When C4 N5 S3 (P1̄) is calculated with r2SCAN+D3(BJ), the volume is 13.5 Å³ per atom. In experiments on it, the volume is 13.91 Å³/atom (293 K, diffraction). We ran SevenNet-0 (machine-learned potential) on La2Hf2O5Se2 (I4/mmm) (+1.5% biaxial strain in the (001) plane) and found that its volume is 18.9 Å³ per atom.